According to r²SCAN+D4, ordered Ga$_{0.2}$Al$_{0.8}$Sb (Imm2) has a mean atomic volume of 29.0 Å³ per atom.
At the LAK level, cubic KTaO$_3$ (+1.2% uniaxial deformation along [001]) shows a mean atomic volume of 13.0 Å³ per atom. In experiments on unstrained KTaO3 (Pm-3m), the volume is 12.69 Å³/atom (298 K, diffraction).
According to DFT (r2SCAN), K$_3$O$_4$Br (I4/mmm) has a mean atomic volume of 22.4 Å³ per atom.
At the DFT (LDA) level, ZrGeO4 (I41/a) shows a mean atomic volume of 10.1 Å³ per atom. When it is measured, the volume is 10.41 Å³/atom (diffraction).
At the hybrid DFT (HSE06) level, Ti2TaNb3 (Cmmm) shows a mean atomic volume of 17.6 Å³ per atom.
According to PBEsol+D3, BaAg2SiS2Te2 (C2) has a mean atomic volume of 24.7 Å³ per atom.
According to DFT (r2SCAN), MoNi$_2$ (Cmcm) has a mean atomic volume of 12.0 Å³ per atom.
At the PET-OMat-S (machine-learned potential) level, La2NiGaC (P4/mmm) shows a mean atomic volume of 21.4 Å³ per atom.
According to DFT (LDA), LiInTe$_2$ (P$\bar{3}$m1) (+0.75% uniaxial deformation along [11$\bar{2}$0]) has a mean atomic volume of 25.3 Å³ per atom.
At the DFT-PBEsol level, CaMgSe2 (R-3m) shows a mean atomic volume of 22.7 Å³ per atom.
According to MACE-MPA-0 (machine-learned potential), Mg4NbO5 (I4/m) has a mean atomic volume of 10.3 Å³ per atom.
At the DFT-PBEsol level, Ag$_4$Al$_3$ (Immm) (ε$_{biax}$ = +2% in the (001) plane) shows a mean atomic volume of 16.5 Å³ per atom.
At the DFT (LDA) level, zinc-blende CdSe (F$\bar{4}$3m) (ε$_{biax}$ = -3% in the (111) plane) shows a mean atomic volume of 26.1 Å³ per atom. As measured, unstrained CdSe (P63mc) has a volume of 28.05 Å³/atom (diffraction).
According to DFT (r2SCAN), LiS (P$\bar{6}$m2) has a mean atomic volume of 16.8 Å³ per atom.
According to DFT-PBEsol, MgLa$_2$Zn$_3$Al$_4$ (P$\bar{4}$m2) has a mean atomic volume of 20.3 Å³ per atom.
According to vdW-DF-C09, TaNi$_2$Ga (P4/mmm) has a mean atomic volume of 12.9 Å³ per atom. Experiment gives TaNi2Ga (Fm-3m) a volume of 13.05 Å³/atom (diffraction).
At the PET-OMat-S (machine-learned potential) level, kesterite Cu$_2$ZnSnS$_4$ (ε$_{biax}$ = -2.4% in the (001) plane) shows a mean atomic volume of 20.0 Å³ per atom. Experiment gives unstrained Cu2ZnSnS4 (I-4) a volume of 20.02 Å³/atom (293 K, diffraction).
At the DFT-PBEsol level, tetragonal double perovskite WCdSr2O6 (at p = 6 GPa) shows a mean atomic volume of 12.9 Å³ per atom.
According to hybrid DFT (HSE06), zircon-type LuVO$_4$ (I4$_1$/amd) (ε$_{biax}$ = +1.6% in the (001) plane) has a mean atomic volume of 13.1 Å³ per atom. In experiments on unstrained LuVO4 (I41/amd), the volume is 12.80 Å³/atom (298 K, diffraction).
At the r²SCAN+SOC level, TaRu$_5$Si$_4$ (P4/mmm) (ε$_{biax}$ = -0.75% in the (110) plane) shows a mean atomic volume of 12.9 Å³ per atom.
At the DFT (LDA) level, Pb$_3$S$_2$BrCl (Cm) shows a mean atomic volume of 28.9 Å³ per atom.
At the DFT-PBEsol level, KNaBaSn (F$\bar{4}$3m) shows a mean atomic volume of 34.4 Å³ per atom.
According to PET-OMat-S (machine-learned potential), HfAsBi (P4/nmm) has a mean atomic volume of 24.2 Å³ per atom.
At the DFT-PBEsol level, B$_2$PSb (R3m) shows a mean atomic volume of 14.6 Å³ per atom.